First-principles data

| Formula | Symmetry | System | observed | Functional | Remark | EA [eV] |
|---|---|---|---|---|---|---|
| quartz (silicon(IV) oxide) | P3221 | (0001) slab, 10.9 Å film | SiO2 (phase not stated): electron affinity = 0.9 eV | PBEsol | - | 4.62 |
| Al2InAsSb2 | Cm | (010) slab, 8.7 Å film | - | r²SCAN | - | 3.93 |
| wurtzite ZnO | P63mc | (11-20) surface, 8.2 Å film | electron affinity = 4.38 eV ((11-20) face) | HSE06@PBE | - | 4.63 |
| SnGeSSe | P21/m | sheet, 1 layer | - | LDA | - | 4.08 |
| hexagonal tripotassium antimonide | - | (0001) slab, 5.3 Å film | K3Sb (hexagonal, P63/mmc): electron affinity = 1.6 eV (n-type photocathode) | PBEsol | - | 1.76 |
| hafnium(IV) oxide | - | slab cut parallel to the (001) plane, about 10 Å thick, with S for the outermost O | - | HSE06@PBE | - | 3.54 |
| WMoTe4 | C2/m | 2D form, 4 layers | - | r²SCAN+rVV10 | - | 3.89 |
| polar orthorhombic zirconium(IV) oxide | - | (100) slab, 7.9 Å film | ZrO2 (phase not stated): electron affinity = 2.4 eV | r²SCAN+rVV10 | doubtful: the cells may differ in a second way, such as a distortion that only some of them made, so their differences needn't come from the stated change | 3.61 |
| Sn6Ge3PbSi2 | C2 | (100) slab, 13.3 Å film | - | PBE | - | 4.40 |
| CuPt-type GaInP2 | - | (11-20) slab, 6.0 Å film | - | LDA | - | 5.04 |
| NaCl-type barium monoselenide | - | (001) slab, 16.4 Å film | BaSe (cubic, Fm-3m): electron affinity = 0.95 eV (298 K) | PBE+rVV10L | - | 2.51 |
| dibismuth tritelluride | R-3m | 2D form, 1 layer | Bi2Te3 (R-3m): electron affinity = 5.2 eV | PBE | - | 4.30 |